Calculations on rock salt cobalt(II) oxide (Fm-3m) (-0.8% biaxial strain parallel to (110)) with LAK (remark: not the ground state) yield a density of states N(E) averaged over approximately EF ± 0.2 eV of 1.707 states/eV per atom, an average electron speed at the Fermi level of 0.922 10⁵ m/s, a spin polarization P close to the Fermi level of -99.98 % and a largest local spin magnetic moment μ_spin of 2.702 μ_B. Experiment gives unstrained CoO (NaCl type, Fm-3m) an ordered moment of 3.8 μB (for Co, extrapolated to 0 K). With DFT-PBEsol, we obtain for Mn₃AlB₄ (Pmmm) (+2% biaxial strain parallel to (001)) a lattice parameter a of 2.851 angstrom, a b of 2.975 angstrom, a cell parameter along the c axis of 8.003 angstrom, a crystal density of 5.749 g/cm³, an average nearest-neighbor distance of 1.955 angstrom and a shortest bond length from B to its first coordination sphere of 1.722 angstrom. Calculations on Hg₂Zn₃S₄Te (R3m) with DFT (LDA) yield a formation energy of -0.59 eV/atom. Calculations on Sr2PdAg (P21/m) with DFT-PBEsol yield an average volume per atom of 28.1 Å³/atom. With PBE0, we obtain for bismuth telluride (Bi₂Te₃) (P-3m1) (ε_biax = +2% in the (0001) plane, all other strains zero) a calculated energy gap of 1.62 eV. As measured, unstrained Bi2Te3 (R-3m) has a band gap of 0.15 eV (0 K). With PET-OMat-S (machine-learned potential), we obtain for TaRh₂ (I4₁/amd) an average volume per atom of 15.2 Å³/atom. Calculations on molybdenum dioxide (MoO₂) (Pa-3) (+1.2% shear deformation between [001] and [110]) with DFT-r2SCAN yield a calculated energy gap of 0.00 eV. Calculations on LiAgScAlS₄ (I-4) with DFT-r2SCAN yield a bulk modulus of 51 GPa. With DFT-r2SCAN, we obtain for PtCu₆Ga (P-6m2) a crystal density of 10.82 g/cm³, an average nearest-neighbor distance of 2.566 angstrom, a lattice parameter a of 5.191 angstrom, a cell parameter along the c axis of 4.251 angstrom and an average nearest-neighbor distance at the 12-coordinate Ga site of 2.602 angstrom. Calculations on Heusler MnCo₂Si (Fm-3m) with PBEsol+DMFT yield a highest long-lived on-site d-electron moment in the paramagnetic (PM) phase of 3.276 μ_B and a largest instantaneous d-shell moment m_inst of 3.481 μ_B. With GLLB-SC, we obtain for tin monoxide (SnO) (Cmce) (under an applied pressure of 2 GPa) a calculated smallest direct gap of 2.644 eV. Experimentally, SnO (P4/nmm) at ambient pressure has a smallest direct gap of 2.5 eV. With N12, we obtain for Rb3CoH6 (Fm-3m) an effective mass of electrons of 0.69 mₑ. Calculations on Ba2SnO2Te2 (P21/m) with SevenNet-0 (machine-learned potential) yield a bulk modulus of 14 GPa. With DFT-PBEsol, we obtain for Zr₂VN₃ (Immm) (uniaxial strain ∥ [100]: +0.5%) an average volume per atom of 10.9 Å³/atom. Calculations on Sn₂Te₂Se (Cmc2₁) (uniaxially strained by -2.25% along [100], zero transverse strain) with DFT-PBEsol yield an average nearest-neighbor distance of 2.903 angstrom, a shortest bond length from Se to its first coordination sphere of 2.780 angstrom and a longest Se bond length in the first coordination shell of 2.992 angstrom. With MACE-MPA-0 (machine-learned potential), we obtain for K2NiF4-type La₂NiO₄ (+2% biaxial strain parallel to (001)) an average volume per atom of 13.9 Å³/atom. Measurements on unstrained La2NiO4 (I4/mmm) find a volume of 13.61 Å³/atom (diffraction). With PET-OMat-S (machine-learned potential), we obtain for Nb₆Pt₇ (R-3m) a bulk modulus of 217 GPa. Calculations on YSiNO₂ (Imma) with PBE0 yield a calculated energy gap of 4.53 eV. With DFT-r2SCAN, we obtain for Sb₄Se₃ (R-3m) a crystal density of 5.797 g/cm³, an average nearest-neighbor distance of 2.860 angstrom, a lattice parameter a of 4.118 angstrom, a cell parameter along the c axis of 42.37 angstrom and an avg. 1NN shell distance (Sb site) of 2.898 angstrom. With Hartree-Fock, we obtain for C30H12O4 (P-1) (at 8 GPa) a calculated smallest direct gap of 5.873 eV. When C30H12O4 (P-1) is measured, the optical gap is 2.2 eV (film, UV-vis absorption onset). Calculations on BiAs2Te3 (P-3m1) with rev-vdW-DF2 yield a formation energy of -0.06 eV/atom. Calculations on cubic iron(III) fluoride (Pm-3m) (parallel spins) with DFT-PBEsol yield a spin polarization P close to the Fermi level of -37.43 % and a largest local spin magnetic moment μ_spin of 3.757 μ_B. In experiments on FeF3 (pyrochlore, Fd-3m), the ordered moment is 3.32 μB (for Fe, neutron diffraction). Calculations on AgBC4N4 (P-43m) with PBEsol+D3(BJ) (remark: doubtful) yield a hole effective mass mh* harmonically averaged over directions of 3.718 mₑ. Calculations on BaPd₂S₄ (P2₁/m) with DFT-HSE06 yield an average volume per atom of 22.4 Å³/atom.